Calculated properties

alpha-iron, +3% equibiaxial strain in (001), other strain components zero / DFT-PBEsol / density of states within about 0.2 eV of the Fermi level: 0.989 states/eV per atom / mean Fermi velocity: 3.754 10⁵ m/s / spin polarisation near the Fermi level: 37.59 % / largest spin moment on one atom: 2.260 μB [experiment: unstrained Fe (bcc, Im-3m): ordered moment = 2.22 μB (for Fe, polarised neutron diffraction)]
rocksalt hafnium monoboride [Fm-3m] / DFT-PBEsol (remark: without LO-TO splitting) / highest zone-center phonon: 473 cm-1
Ga2Ag2SeTe3 [Fmm2] / rev-vdW-DF2 (remark: doubtful: it includes the strain energy of another functional's geometry) / formation energy: -0.10 eV/atom
Mg2STe [P3m1] / HSE06@PBE / calculated smallest direct gap: 2.159 eV
Sn5MgO6 [P4mm] / PBEsol+D3(BJ) / calculated smallest direct gap: 1.355 eV
TaAlCa2O6 [P4/mmm] / revTPSS / volume: 11.7 Å³/atom
ZnHgSSe [P3m1] / MACE-MPA-0 (machine-learned potential) (remark: without LO-TO splitting) / highest zone-center phonon: 248 cm-1
Pd6ScNaO8 [Pm-3] / DFT-PBE / formation energy: -1.02 eV/atom
ferroelectric LN [R3c], [0001] axis strained uniaxially by +2.4% / WC / calculated smallest direct gap: 3.295 eV [experiment: unstrained LiNbO3 (R3c): smallest direct gap = 4.0 eV (single crystal, 298 K, direct transition)]
NbTaNa2O6 [P4/mmm] / MACE-MPA-0 (machine-learned potential) (remark: without LO-TO splitting) / highest zone-center phonon: 883 cm-1
magnesium metatitanate [I4/mcm] / DFT-PBE / formation energy: -2.73 eV/atom [experiment: MgTiO3 (R-3): formation enthalpy = -1570 kJ/mol (298 K, Kubaschewski's thermochemical tables)]
Ti6ZrN7 [C2/m], biaxial ε_∥ = +0.8%, (001) plane / DFT-r2SCAN / volume: 10.0 Å³/atom
GeSiN2O [Cm], uniaxially strained by +3% along [010], zero transverse strain / HSE06@PBE / calculated band gap: 4.49 eV
Ag2I3 [R-3c], at 2 GPa / GFN1-xTB (tight binding) / density of states within about 0.2 eV of the Fermi level: 0.921 states/eV per atom
FeZnO2 [P4/mmm] / DFT (LDA) / formation energy: -1.27 eV/atom
NiMnCa3O6 [R-3c] / PBE+U / calculated gap between filled and empty bands at the mesh's k-points, which can be wider than the band gap (0 if under 0.1 eV): 2.44 eV
BiIn2HgMg2 [Pm] / MACE-MPA-0 (machine-learned potential) / formation energy: -0.07 eV/atom
Ga3Ni12Hf [P4/mmm], biaxial ε_∥ = -1%, (001) plane / PET-OMat-S (machine-learned potential) / volume: 11.7 Å³/atom
Pd4Se [P-421c] / LAK / density of states within about 0.2 eV of the Fermi level: 0.456 states/eV per atom
Hg3InO2 [Pmma] / DFT-PBE / volume: 23.1 Å³/atom
ErZnPb [F-43m], +3% biaxial strain in the (001) plane / DFT-PBEsol (remark: not the ground state) / magnetic moment: 0.78 μB/atom
siderite (FeCO3) [R-3c], -0.8% biaxial strain in the (0001) plane / LAK / density of states within about 0.2 eV of the Fermi level: 0.826 states/eV per atom / spin polarisation near the Fermi level: -100 % / largest spin moment on one atom: 3.687 μB [experiment: unstrained FeCO3 (calcite type, R-3c): ordered moment = 5 μB (for Fe, neutron diffraction)]
AlB5As6 [Amm2] / GFN1-xTB (tight binding) / volume: 17.4 Å³/atom
NbTaZrN3 [Imm2] / PET-OMAD-S (machine-learned potential) / formation energy: -1.43 eV/atom
hcp Re [P63/mmc], +0.75% biaxial strain in the (0001) plane / DFT-PBEsol (remark: doubtful) / mean Fermi velocity: 4.894 10⁵ m/s
Ag2CeP2 [P4/nmm] / revPBE (remark: doubtful) / density of states within about 0.2 eV of the Fermi level: 1.657 states/eV per atom / spin polarisation near the Fermi level: 83.05 %
SnMgO2 [P4mm] / vdW-DF-cx / formation energy: -1.93 eV/atom
NiFeV2Sb8 [P2/m] / DFT-PBE / volume: 22.2 Å³/atom
YCrO3 [Pnma], +2% biaxial strain in the (100) plane, other dimensions held / DFT-PBEsol (remark: not the ground state) / magnetic moment: 0.60 μB/atom
Sn4Ge9Pb3 [P3m1] / DFT-PBEsol / density of states within about 0.4 eV of the Fermi level: 0.236 states/eV per atom
Mo3NbS4Se4 [Pm] / PBE+D3(BJ) / mean distance from the Nb site to its 6 nearest neighbours: 2.485 Å
Ir2RuWO8 [Cmmm] / DFT (LDA) (remark: doubtful: it includes the strain energy of another functional's geometry) / formation energy: -1.53 eV/atom